Computed values

Task: estimate the r2SCAN result for Nd2O2Se in No. 164 (remark: without LO-TO splitting).
Answer: highest optical phonon frequency at Γ 425 cm⁻¹

Task: estimate the r2SCAN+U result for the barium yttrium manganese oxide BaYMn2O5 in No. 123 (remark: has imaginary modes; without LO-TO splitting).
Answer: highest optical phonon frequency at Γ 555 cm⁻¹

Q: What does r2SCAN+rVV10 give for the cesium gold telluride Cs3AuTe2 in No. 167 (remark: without LO-TO splitting)?
A: The highest optical phonon frequency at Γ is 192 cm⁻¹.

Task: estimate the r2SCAN result for the bismuth copper oxide BiCu6O8 in No. 225 (remark: without LO-TO splitting).
Answer: highest optical phonon frequency at Γ 536 cm⁻¹

Task: estimate the r2SCAN+rVV10 result for the thallium cadmium tin sulfide Tl2CdSnS4 in No. 121 (remark: without LO-TO splitting).
Answer: highest optical phonon frequency at Γ 352 cm⁻¹

Task: estimate the r2SCAN+rVV10 result for BrHgI in No. 36 (remark: without LO-TO splitting).
Answer: highest optical phonon frequency at Γ 220 cm⁻¹
In experiments on BrHgI (alloy, Cmc21), the highest zone-centre phonon is 226 cm⁻¹ (Raman spectroscopy).

Q: What does r2SCAN+rVV10 give for hexagonal GeSb2Te4 (remark: without LO-TO splitting)?
A: The highest optical phonon frequency at Γ is 174 cm⁻¹.
When GeSb2Te4 (alloy, R-3m) is measured, the highest zone-centre phonon is 172.5 cm⁻¹ (film, Raman scattering at 633 nm).

Q: What does r2SCAN give for the calcium zinc tungsten oxide Ca2ZnWO6 in No. 12 (remark: without LO-TO splitting)?
A: The highest optical phonon frequency at Γ is 840 cm⁻¹.

Q: What does r2SCAN give for MnCoGe in Pnma (remark: without LO-TO splitting)?
A: The highest optical phonon frequency at Γ is 317 cm⁻¹.

Task: estimate the r2SCAN+U result for GeMn2O6Zn in No. 146 (remark: without LO-TO splitting).
Answer: highest optical phonon frequency at Γ 662 cm⁻¹

Q: What does r2SCAN+rVV10 give for Rb2Al2Sb3 in C2/m (remark: without LO-TO splitting)?
A: The highest optical phonon frequency at Γ is 306 cm⁻¹.

Q: What does r2SCAN+rVV10 give for Ag2HgSe2SnTe2 in No. 5 (remark: without LO-TO splitting)?
A: The highest optical phonon frequency at Γ is 225 cm⁻¹.

Q: What does r2SCAN+U give for the calcium chromium fluoride CaCrF5 in No. 15 (remark: without LO-TO splitting)?
A: The highest optical phonon frequency at Γ is 623 cm⁻¹.

Q: What does r2SCAN give for the silver copper fluoride AgCu2F6 in No. 12 (remark: without LO-TO splitting)?
A: The highest optical phonon frequency at Γ is 464 cm⁻¹.

Q: What does r2SCAN give for intermetallic LaIn2 in No. 74 (remark: without LO-TO splitting)?
A: The highest optical phonon frequency at Γ is 155 cm⁻¹.

Q: What does r2SCAN+U give for NiO8S2Sr in No. 148 (remark: without LO-TO splitting)?
A: The highest optical phonon frequency at Γ is 1170 cm⁻¹.

Task: estimate the r2SCAN result for BrGd3S8Si2 in No. 15 (remark: has imaginary modes; without LO-TO splitting).
Answer: highest optical phonon frequency at Γ 572 cm⁻¹

Q: What does r2SCAN+U give for the tungsten oxide W3O8 in No. 55 (remark: without LO-TO splitting)?
A: The highest optical phonon frequency at Γ is 819 cm⁻¹.

Q: What does r2SCAN give for the copper magnesium zinc oxide CuMg14ZnO16 in No. 47 (remark: has imaginary modes; without LO-TO splitting)?
A: The highest optical phonon frequency at Γ is 626 cm⁻¹.

Task: estimate the r2SCAN+U result for the zinc vanadium oxide ZnV2O4 in No. 88 (remark: without LO-TO splitting).
Answer: highest optical phonon frequency at Γ 679 cm⁻¹

Task: estimate the r2SCAN result for the potassium magnesium fluoride K2MgF4 in No. 139 (remark: without LO-TO splitting).
Answer: highest optical phonon frequency at Γ 495 cm⁻¹

Task: estimate the r2SCAN+rVV10 result for the potassium magnesium bromide K4MgBr6 in No. 167 (remark: without LO-TO splitting).
Answer: highest optical phonon frequency at Γ 229 cm⁻¹

Q: What does r2SCAN give for the potassium sodium ruthenium fluoride K2NaRuF6 in No. 14 (remark: without LO-TO splitting)?
A: The highest optical phonon frequency at Γ is 566 cm⁻¹.

Task: estimate the r2SCAN result for cubic O3W (remark: has imaginary modes; without LO-TO splitting).
Answer: highest optical phonon frequency at Γ 576 cm⁻¹

Task: estimate the r2SCAN result for As2FrO8Ta in No. 12 (remark: has imaginary modes; without LO-TO splitting).
Answer: highest optical phonon frequency at Γ 1014 cm⁻¹

Q: What does r2SCAN give for the niobium chromium silicide Nb2Cr4Si5 in No. 72 (remark: has imaginary modes; without LO-TO splitting)?
A: The highest optical phonon frequency at Γ is 517 cm⁻¹.

Task: estimate the r2SCAN result for LiN3·H2O in P63/mcm (remark: has imaginary modes; without LO-TO splitting).
Answer: highest optical phonon frequency at Γ 3549 cm⁻¹

Task: estimate the r2SCAN result for Au2B2SeS3 in C2 (remark: has imaginary modes; without LO-TO splitting).
Answer: highest optical phonon frequency at Γ 644 cm⁻¹

Q: What does PBEsol+U give for the copper iridium fluoride CuIrF6 in No. 2 (remark: without LO-TO splitting)?
A: The highest optical phonon frequency at Γ is 624 cm⁻¹.

Task: estimate the r2SCAN+rVV10 result for ClCuSeTe in No. 14 (remark: without LO-TO splitting).
Answer: highest optical phonon frequency at Γ 242 cm⁻¹

Task: estimate the r2SCAN result for the cobalt tin selenide Co4SnSe8 in No. 216 (remark: without LO-TO splitting).
Answer: highest optical phonon frequency at Γ 293 cm⁻¹

Task: estimate the r2SCAN+rVV10 result for wurtzite InSb (remark: without LO-TO splitting).
Answer: highest optical phonon frequency at Γ 179 cm⁻¹
When InSb (F-43m) is measured, the highest zone-centre phonon is 179.5 cm⁻¹ (300 K, THz-TDS and far-FTIR reflectivity).